Computed values

Formula & Space group & Case & Theory & Result & measured \\
\hline
Pd & Fm-3m & - & DFT (PBEsol) & stiffness matrix element C44 75.87 GPa; intraband plasma frequency ωp (isotropic average) 7.465 eV; direction-averaged ρλ 4.079 10⁻¹⁶ Ω m²; polycrystalline Poisson's ratio ν (Hill average) 0.380; longitudinal wave speed cL in a polycrystal 4.758 km s⁻¹; speed of sound (shear waves, polycrystal) 2.094 km s⁻¹ & C44 = 71.73 GPa (fcc, single crystal, 300 K, adiabatic), plasma energy = 5.46 eV (Drude fit by eye to infrared optical constants), Poisson's ratio = 0.39 (polycrystal, 295 K), longitudinal speed of sound = 4540 m/s (fcc, 293 K), transverse speed of sound = 1900 m/s (fcc) \\
SiGe & P3m1 & - & PET-OMAD-S (machine-learned potential) & stiffness matrix element C44 40.40 GPa; polycrystalline Poisson's ratio ν (Hill average) 0.250; Vickers hardness HV from an empirical formula 6.882 GPa; longitudinal wave speed cL in a polycrystal 5.893 km s⁻¹; speed of sound (shear waves, polycrystal) 3.401 km s⁻¹; θD from the mean sound velocity 406.0 K & - \\
NiCu₂Al & F-43m, No. 216 & - & DFT (PBEsol) & stiffness matrix element C44 125.2 GPa; intraband plasma frequency ωp (isotropic average) 7.873 eV; direction-averaged ρλ 6.660 10⁻¹⁶ Ω m²; polycrystalline Poisson's ratio ν (Hill average) 0.388 & - \\
hexagonal indium mononitride & - & at 1.5 GPa & DFT (PBEsol) & stiffness matrix element C44 47.32 GPa; polycrystalline Poisson's ratio ν (Hill average) 0.333; longitudinal wave speed cL in a polycrystal 5.527 km s⁻¹; speed of sound (shear waves, polycrystal) 2.767 km s⁻¹; θD from the mean sound velocity 371.9 K & InN (P63mc): C44 = 55 GPa (film, grazing-incidence inelastic x-ray scattering); InN (P63mc) at ambient pressure: Debye temperature = 660 K (calorimetric, fit over narrow temperature range, heat capacity Debye fit) \\